BaMgSb2 (P21/m) by r2SCAN+rVV10 → magnetic moment per atom 0.00 μB per atom
YIrC2 (P4/nmm) by r²SCAN → magnetic moment per atom 0.00 μB per atom
LiAlSiSe4 (I222) by HSE → computed direct gap Eg^dir 3.57 eV
K2CaSiO4 (I-4) by LDA → E_form -2.77 eV/atom
lead magnesium niobate (Pb3MgNb2O9) (Cmmm) by an optimally tuned hybrid (PBE-based, with a spin-orbit correction) → offset of the lowest direct gap above the band gap, calculated with the optimally tuned hybrid 0.14 eV
yttrium oxyselenide (Y2O2Se) (P-3m1) by HSE06+D3 → magnetic moment per atom 0.00 μB per atom
LiGa2SbO6 (R3) by GGA-PBE → largest principal effective mass of holes 3.20 m₀, m*_DOS,h 9.15 m₀, energy separation between the highest and second-highest valence bands at the VBM k-point 0.27 eV, smallest separation ΔE_min to the next band for near-edge hole states 0.01 eV
Ba2NiCu (P63/mmc) by r²SCAN → E_form 0.01 eV/atom
Ba2CdSe3 (Pnma) by r2SCAN+rVV10 → computed energy gap 2.07 eV
BiMnS2Br (C2/m) by HSE → computed energy gap 2.48 eV
TaHS (P-3m1) by r²SCAN → E_form -0.75 eV/atom
NaAgIn4Bi (P4/mmm) by r2SCAN+rVV10 → E_form -0.10 eV/atom
LaN2 (I4/mmm) by r²SCAN → theoretical density 6.34 g/cm^3, ΔE vs. competing phases 56 meV atom⁻¹, N(EF) 0.63 per eV per atom
Hf2CBi (P63/mmc) by r²SCAN → electrical resistivity due to phonon scattering at 300 K in the direction of highest conductivity, calculated with r²SCAN 14.57 μΩ-cm
MnRh3P (P4/nmm) by r²SCAN → theoretical density 9.42 g/cm^3, ΔE vs. competing phases 50 meV atom⁻¹, atomization energy per atom 5.21 eV/atom, N(EF) 0.52 per eV per atom
ThPtGe (P-6m2) by GGA-PBEsol → cell volume per atom 20.9 Å^3/atom
cubic Laves phase CaRh2 by linear response in r2SCAN → r2SCAN electron-phonon coupling strength 1.76 [measured: electron–phonon coupling constant = 0.63 (polycrystal, by McMillan's formula, McMillan equation)]
CaSnSiS4 (Pnma) by r2SCAN+rVV10 → E_form -1.19 eV/atom
PrThB4C4 (P4/m) by r²SCAN → theoretical density 6.88 g/cm^3, ΔE vs. competing phases 13 meV atom⁻¹, N(EF) 0.26 per eV per atom
Ba2AlH7 (C2/c) by r2SCAN+rVV10 → E_form -0.55 eV/atom
cubic pyrochlore silver antimonate by r²SCAN (remark: without LO-TO splitting) → highest Γ-point phonon frequency 824 cm-1
K3CdAsSe (Pmc21) by r²SCAN → cell volume per atom 31.4 Å^3/atom
lead(II) iodide (PbI2) (Pnma) by r2SCAN+rVV10 → low-frequency dielectric constant 30.3 [measured: PbI2 (P-3m1): static permittivity = 20.8 (at 0.5 to 1 MHz)]
CaBe2N2 (P-3m1), temperature: 300, carriers: holes, doping: 19 by AMSET in r2SCAN with spin-orbit coupling → AMSET-calculated hole mobility μh at 300 K 111 cm² V⁻¹ s⁻¹, Seebeck coefficient calculated with AMSET at 300 K and a hole concentration of 10¹⁹ cm⁻³ 326 μV/K, AMSET-calculated p-type power factor maximized over carrier concentration at 300 K 20.7 μW/(cm K²)
CaPb (P4/mmm) by r²SCAN → E_form -0.66 eV/atom [measured: formation enthalpy = -119.66 kJ/mol (298 K)]
TlNbOBr4 (C2) by HSE → computed direct gap Eg^dir 2.04 eV
ordered In0.5Al0.5As (R3m) by the Wannier-Mott model (on r2SCAN's masses and permittivity) → exciton Bohr radius (Wannier-Mott model) 106.5 Å, excitonic binding energy EB from the Mott–Wannier model 0.007 eV
LiVIrIn (F-43m) by r²SCAN → ε_inf 33.38, frequency of the softest optical mode at the Brillouin-zone center 167 cm-1, maximum zone-center phonon frequency with LO-TO splitting 414 cm-1
cubic perovskite strontium germanate by HSE → computed energy gap 2.09 eV [measured: band gap = 2.8 eV (cubic perovskite)]
Mg2AuAl3 (P63/mmc) by r²SCAN → theoretical density 5.11 g/cm^3, ΔE vs. competing phases 10 meV atom⁻¹, atomization energy per atom 3.20 eV/atom, N(EF) 0.25 per eV per atom
ScTaS4 (P2/c) by derived from perturbation theory for the dielectric response (r2SCAN) → largest principal refractive index 3.29, largest principal Born effective charge of Sc 5.08 e
hafnium monohydride (HfH) (P42/mmc) by GGA-PBEsol → electron-phonon resistivity at 300 K along the direction of highest conductivity 14.30 μΩ-cm, maximum-to-minimum directional resistivity ratio 2.46, electron-phonon resistivity at 77 K in the Ziman approximation 4.59 μΩ-cm, phonon-limited temperature coefficient of resistivity α (300 K) 0.35 % per K, Drude transport lifetime τtr at T = 300 K 12.7 fs, unscreened plasma energy ħω_p calculated with the PBEsol functional 4.04 eV